Simulation summary

| Compound | Symmetry | Case | Method | Remark | Calculated electronic band gap [eV] | lab value |
|---|---|---|---|---|---|---|
| Hf₄AlPC₂ | P-6m2 | in the Hf₄InPC₂ lattice | HSE06 hybrid DFT | - | 0.00 | - |
| LaAlSi | I4₁md | - | r2SCAN meta-GGA | - | 0.00 | - |
| Ca3Sc2Os | P4/mmm | - | r2SCAN+SOC | - | 0.00 | - |
| BaZnO2 | Cmcm | at 10 GPa | MS-PBEl | - | 2.80 | - |
| Ag3TaSSe3 | R3m | - | HSE06 hybrid DFT | - | 2.47 | - |
| CaAg2Se2 | P-3m1 | - | HSE06 hybrid DFT | - | 1.47 | - |
| Sr₉P₅N | Cm | - | BLYP | - | 1.29 | - |
| InGa₂Al₃As₄BiSb | Cm | - | r2SCAN0 | - | 1.41 | - |
| ScCo₂Hf | Fm-3m | - | DFT (PBEsol) | - | 0.00 | - |
| RhZn₂Ga | P4/mmm | in the RhCu₂Ga lattice | HSE06 hybrid DFT | - | 0.00 | - |
| ScZrZn₄Ga₂ | P-6m2 | - | HSE06 hybrid DFT | - | 0.00 | - |
| ordered NbAs₀.₁₂₅P₀.₈₇₅ | Cmm2 | pressure: 3 GPa | r2SCAN+rVV10 | - | 0.00 | - |
| Mg₂SnSiN₄ | I-42m | - | DFT (PBEsol) | - | 1.30 | - |
| zircon LuVO₄ | - | - | r2SCAN+rVV10 | - | 3.24 | band gap 3.79 eV (normal-incidence reflectance maximum) |
| tetragonal zircon BiVO₄ | - | biaxially strained by +1.6% in the (001) plane | DFT-LDA | - | 2.61 | - |
| RbSnP | R3m | - | MVS | - | 1.40 | - |
| InVO₄ | P2/c | in the InTaO₄ lattice | evGW0@r2SCAN | - | 3.14 | - |
| MgSr₂Al₇ | P-4m2 | - | r2SCAN meta-GGA | - | 0.00 | - |
| ScInAlN3 | P3m1 | - | WC | - | 1.60 | - |
| monoclinic BaBiO3 | C2/m | -2% biaxial strain in the (001) plane | r2SCAN meta-GGA | - | 0.36 | - |
| VTaO₄ | F222 | - | HISS | not the ground state; doubtful | 2.81 | - |
| Al5P2As2Sb | R3m | - | DFT (PBEsol) | - | 0.24 | - |
| 10H-ZnS | P6₃mc | biaxially strained by -2.4% in the (0001) plane | HSE06 hybrid DFT | - | 3.43 | unstrained ZnS (β, F-43m): band gap 3.6 eV (0 K) |
| MgHg₂S₃ | Cc | uniaxially strained by +1.2% along [010] | DFT (PBEsol) | - | 0.58 | - |
| EuMg₆In₂ | P4/mmm | - | DFT (PBEsol) | - | 0.00 | - |
| thortveitite-type Mg₂P₂O₇ | - | - | DFT (PBEsol) | - | 5.42 | - |
| TaVPt₂Al₂ | P-4m2 | - | HSE06 hybrid DFT | - | 0.52 | - |
| CsTlO₂ | R3m | - | HSE06 hybrid DFT | - | 2.11 | - |
| In₄AlNSb₄ | R3m | - | LAK | - | 0.00 | - |
| SrO2 | C2/c | at 5 GPa | DFT (PBEsol) | - | 2.76 | - |
| Pb₂Cd₃STe₄ | R3m | - | DFT (PBEsol) | - | 0.84 | - |
| Zr₂VAl₃ | R-3m | - | HSE12s | - | 0.00 | - |